Calculations on Cd$_4$NaP$_3$ (11$\bar{2}$0) in No. 166 (6.5 Å thick layer) with sX-LDA yield a computed band gap of 0.24 eV. In the lab, Cd4NaP3 (R-3m) shows a band gap of 1.0 eV (nanostructure, diffuse reflectance).
Calculations on GeIrMnTi (110) in No. 216 (6.3 Å thick layer) with HSE yield a computed band gap of 0.00 eV.
Calculations on Ca$_4$CuIr (001) in No. 15 (10.6 Å thick layer) with optB88-vdW yield a computed band gap of 0.00 eV.
Calculations on zircon-type O$_4$ScV (110) in No. 141 (7.2 Å thick layer) with GW (G0W0 from PBE) yield a computed band gap of 5.25 eV. As measured, bulk O4ScV (I41/amd) has an optical gap of 3.49 eV (77 K, lowest band of the luminescence excitation spectrum).
With HSE, we obtain for Ge$_2$Hf (0001) in No. 180 (16.3 Å thick layer) a computed band gap of 0.00 eV. As measured, bulk Ge2Hf (Cmcm) has a band gap of 0 eV (a metal, no gap).
With GGA-PBEsol, we obtain for AlCo$_3$Si$_5$ (110) in No. 15 (9.7 Å thick layer) a computed band gap of 0.00 eV.
Calculations on Cd$_4$SSe$_2$SnTe$_2$ in No. 12 with HSE yield a computed band gap of 0.00 eV.
With HSE, we obtain for MoSi2-type Al$_2$Os (101) (8.9 Å thick layer) a computed band gap of 0.00 eV.
With rev-vdW-DF2, we obtain for W2S2TeSe in Imm2 a computed band gap of 0.24 eV.
Calculations on AlCu$_2$Se$_2$Te in No. 36 with MVS yield a computed band gap of 0.00 eV.
With GGA-PBEsol, we obtain for AlFeLa$_2$O$_6$ in No. 87 (remark: not the ground state) a computed band gap of 0.33 eV.
Calculations on AlO$_3$Sc perovskite (100) (5.2 Å thick layer) with HSE yield a computed band gap of 4.60 eV.
Calculations on Ga$_5$PtSc$_3$ (10$\bar{1}$0) in No. 189 (17.2 Å thick layer) with HSE yield a computed band gap of 0.00 eV.
With WC, we obtain for BaAlGaO4 in P63 a computed band gap of 3.61 eV.
With N12, we obtain for YGa2AlN4 in Pmm2 a computed band gap of 1.75 eV.
Calculations on the (100) surface of BaCa in P4/nmm (14.0 Å film) with GGA-PBEsol yield a computed band gap of 0.00 eV.